LaCo2Ga5 in Immm
functional: GGA-PBEsol
mean atomic volume: 16.4 Å³/atom

In2Ga4As3Sb3 in P31m
functional: PET-OMat-S+D3(BJ) (machine-learned potential)
mean atomic volume: 27.7 Å³/atom

BaHOBr in Pnma
functional: SevenNet-l3i5 (machine-learned potential)
mean atomic volume: 22.9 Å³/atom

HfNiGe2 in P4/nmm
functional: MACE-MPA-0 (machine-learned potential)
mean atomic volume: 16.1 Å³/atom

MnCO3 in P2/c
functional: r²SCAN
remark: not the ground state
mean atomic volume: 10.6 Å³/atom
observed: MnCO3 (R-3c): volume = 10.29 Å³/atom (295 K, diffraction)

AuCu5AgIn2 in Cm
functional: GGA-PBEsol
mean atomic volume: 14.6 Å³/atom

Y4Al3GaO12 in P-1
functional: r²SCAN
mean atomic volume: 10.4 Å³/atom

LaNb2Al4 in I4/mmm
functional: r²SCAN
mean atomic volume: 19.4 Å³/atom